Computed values

Formula & Space group & System & experimental value & Theory & Remark & Result \\
\hline
Y$_4$Co$_4$Ga & C2/m, monoclinic & - & - & r2SCAN+rVV10 & the magnetic order is undecided & net magnetic moment μ 0.00 μ_B/atom \\
Dy3Ni2B2N3 & I4/mmm & - & - & DFT (r2SCAN) & - & mean atomic volume 12.0 A^3/atom \\
Zn2WO4 & C2/c & Te on W's site & - & r2SCAN, against HSE06's band edges & - & acceptor ionization energy 0.52 eV; deepest defect transition level, from the nearer of the VBM and CBM 0.52 eV \\
Gd3CuO6 & P-1 & (1-10) surface & - & DFT (r2SCAN) & - & E$_{vac}$ − E$_{VBM}$ 5.83 eV \\
Na$_3$SF & Pnma, orthorhombic & - & - & EOM-CCSD & - & F-centre mean absorption energy ⟨E$_{abs}$⟩ (EOM-CCSD) 3.90 eV; F-centre transition energy (lowest band component, EOM-CCSD) 3.613 eV; F-band splitting from EOM-CCSD 0.61 eV \\
Bi$_3$InS$_6$ & P2$_1$/m, monoclinic & - & - & r2SCAN+rVV10 & - & E$_{hull}$ (compound itself excluded from the hull) 21 meV per atom \\
RuSb16Si16Te47 & P1 & - & - & hybrid DFT (HSE06) & - & calculated E$_{gap}$ 0.00 eV \\
Li2ZnSnS4 & Pc & - & band gap = 2.87 eV (powder, diffuse reflectance) & hybrid DFT (HSE06) & - & calculated direct gap E$_g$^dir 3.38 eV; calculated E$_{gap}$ with SO coupling 3.37 eV \\
spinel CuCr$_2$Se$_4$ & - & - & - & DFT (r2SCAN) & - & shear elastic modulus 31 GPa; Young's modulus of elasticity 82 GPa \\
Ca$_2$InN & Cmcm, orthorhombic & - & - & r2SCAN+rVV10 & - & K$_0$ 50 GPa \\
CuAlSnSe4 & I-4 & - & - & r2SCAN+rVV10 & - & mean atomic volume 24.6 A^3/atom \\
RbBiSiS$_4$ & P2$_1$/c, monoclinic & - & - & G0W0@r2SCAN (with r2SCAN's spin-orbit coupling added) & - & calculated direct bandgap E$_g$,dir (G0W0 with SOC) 2.95 eV; calculated direct QP gap minus fundamental QP gap (G_0W_0, SOC included) 0.12 eV \\